DFT-PBE predicts that zinc blende gallium(III) antimonide (+1.5% (110) biaxial strain) (remark: without LO-TO splitting) has a highest optical phonon frequency at Γ of 207 1/cm. Experiment gives unstrained GaSb (zinc blende, F-43m) a highest zone-centre phonon of 225.6 cm⁻¹ (Raman scattering).
rSCAN gives AlPb<sub>2</sub>TaO<sub>6</sub> in Fm-3m, No. 225 a directionally averaged hole effective mass (harmonic mean) of 0.465 m₀.
DFT (LDA) predicts that CuAgInSn in P3m1, No. 156 (+1% (10-10) biaxial strain) has a volume of 20 Å3/atom.
EAM (force field) gives hexagonal close-packed zirconium (under biaxial strain of +3% in the (10-10) plane, other dimensions fixed) (remark: without LO-TO splitting) a highest optical phonon frequency at Γ of 178 1/cm.
DFT-HSE06 predicts that RuFeS<sub>4</sub> in P2/m, No. 10 (+1% (010) biaxial strain) has a calculated E<sub>g</sub>^dir of 2.289 eV.
DFT-PBE gives AgAl5 in C2/m a volumetric mass density of 4.015 g cm⁻³, an average nearest-neighbor distance ⟨d<sub>NN</sub>⟩ of 2.823 angstrom, a lattice parameter a of 14.95 angstrom, a lattice constant b of 2.922 angstrom, a c of 4.861 angstrom and an angle between the a and c axes of the conventional cell of 109.0 degrees.
DFT-r2SCAN predicts that NaBaTiBiO₆ in F-43m (pressurized to 3 GPa) has a volume of 13 Å3/atom.
DFT-PBEsol predicts that Ni<sub>3</sub>S<sub>4</sub> (trinickel tetrasulfide) in Fd-3m, No. 227 has a lattice parameter a of 9.308 angstrom, a volumetric mass density of 5.013 g cm⁻³ and an average nearest-neighbor distance ⟨d<sub>NN</sub>⟩ of 2.180 angstrom. In the lab, Ni3S4 (Fd-3m) shows a = 9.46 Å (cubic) and a density of 4.81 g/cm³.